MgCdTe2 (P-4m2), -2.4% uniaxial strain along [001]; DFT-PBE; cell length a: 4.695 angstrom; unit-cell edge length c: 6.376 angstrom; ρ: 4.631 g/cm³; average nearest-neighbor distance ⟨dNN⟩: 2.825 angstrom; shortest center-to-vertex distance in the Te coordination polyhedron: 2.812 angstrom; longest Te bond length in the first coordination shell: 2.863 angstrom
Ga5BiAl2O12 (No. 146); DFT-PBEsol; cell length a: 5.078 angstrom; unit-cell edge length c: 27.22 angstrom; ρ: 6.585 g/cm³; average nearest-neighbor distance ⟨dNN⟩: 1.936 angstrom
InGaAsSb (No. 160), -1% biaxial strain in the (0001) plane; DFT (LDA); cell length a: 4.226 angstrom; unit-cell edge length c: 21.30 angstrom; ρ: 5.767 g/cm³; average nearest-neighbor distance ⟨dNN⟩: 2.574 angstrom; shortest center-to-vertex distance in the In coordination polyhedron: 2.603 angstrom; longest In bond length in the first coordination shell: 2.709 angstrom
AlBNAs (R3m), -0.75% biaxial strain in the (10-10) plane; DFT-PBEsol; cell length a: 3.250 angstrom; unit-cell edge length c: 16.14 angstrom; ρ: 4.300 g/cm³; average nearest-neighbor distance ⟨dNN⟩: 1.784 angstrom; shortest center-to-vertex distance in the B coordination polyhedron: 1.577 angstrom; longest B bond length in the first coordination shell: 1.577 angstrom
InFeO3 (No. 194), -1% biaxial strain in the (0001) plane; DFT-PBEsol; cell length a: 3.273 angstrom; unit-cell edge length c: 11.92 angstrom; ρ: 6.568 g/cm³; average nearest-neighbor distance ⟨dNN⟩: 1.955 angstrom; shortest center-to-vertex distance in the O coordination polyhedron: 1.890 angstrom; longest O bond length in the first coordination shell: 1.912 angstrom; vs observed: unstrained InFeO3 (P63/mmc): a = 3.327, c = 12.175 Å (296 K, diffraction)
TiMo2SnSe8 (C2/m); DFT-PBEsol; cell length a: 11.88 angstrom; lattice constant b: 6.723 angstrom; unit-cell edge length c: 7.757 angstrom; ρ: 6.153 g/cm³; average nearest-neighbor distance ⟨dNN⟩: 2.542 angstrom; conventional-cell β: 120.4 deg
Cd7HgSe6Te2 (No. 38); DFT-PBEsol; cell length a: 4.384 angstrom; lattice constant b: 17.52 angstrom; unit-cell edge length c: 12.34 angstrom; ρ: 6.013 g/cm³; average nearest-neighbor distance ⟨dNN⟩: 2.656 angstrom
Li3AgV2F12 (No. 1); PBE+U; cell length a: 5.152 angstrom; lattice constant b: 5.171 angstrom; unit-cell edge length c: 9.708 angstrom
NbTi2O6 (No. 164); DFT-PBE; cell length a: 3.492 angstrom; unit-cell edge length c: 8.365 angstrom; ρ: 5.349 g/cm³; average nearest-neighbor distance ⟨dNN⟩: 2.053 angstrom
SnAg2Cu (No. 225), at 12 GPa; DFT-PBE; cell length a: 6.383 angstrom; ρ: 10.16 g/cm³; average nearest-neighbor distance ⟨dNN⟩: 2.764 angstrom; mean Cu-site bond distance (CN = 8): 2.764 angstrom
HoDy4V2B6 (No. 166); DFT-PBE; cell length a: 5.469 angstrom; unit-cell edge length c: 24.04 angstrom
Er2V9Co3 (No. 63); DFT-PBE; cell length a: 12.46 angstrom; lattice constant b: 7.589 angstrom; unit-cell edge length c: 8.835 angstrom
Ti4Pt3NiSi8 (Pm); DFT-PBE; cell length a: 5.794 angstrom; lattice constant b: 3.627 angstrom; unit-cell edge length c: 11.72 angstrom; ρ: 7.167 g/cm³; average nearest-neighbor distance ⟨dNN⟩: 2.442 angstrom; conventional-cell β: 94.12 deg
Si3CGe2 (No. 44), +1.5% biaxial strain in the (001) plane; DFT-PBEsol; cell length a: 3.653 angstrom; lattice constant b: 11.10 angstrom; unit-cell edge length c: 5.099 angstrom; ρ: 3.878 g/cm³; average nearest-neighbor distance ⟨dNN⟩: 2.087 angstrom; shortest center-to-vertex distance in the C coordination polyhedron: 1.910 angstrom
Co2Au2In3Al3 (No. 6), +1.2% biaxial strain in the (001) plane; DFT-PBE; cell length a: 5.435 angstrom; lattice constant b: 4.375 angstrom; unit-cell edge length c: 7.651 angstrom; ρ: 8.555 g/cm³; average nearest-neighbor distance ⟨dNN⟩: 2.569 angstrom; shortest center-to-vertex distance in the Al coordination polyhedron: 2.389 angstrom
ordered HgSe0.25Te0.75 (No. 160), -3% biaxial strain in the (0001) plane; DFT-PBEsol; cell length a: 4.411 angstrom; unit-cell edge length c: 45.63 angstrom; ρ: 8.189 g/cm³; average nearest-neighbor distance ⟨dNN⟩: 2.732 angstrom; shortest center-to-vertex distance in the Se coordination polyhedron: 2.636 angstrom; longest Se bond length in the first coordination shell: 2.686 angstrom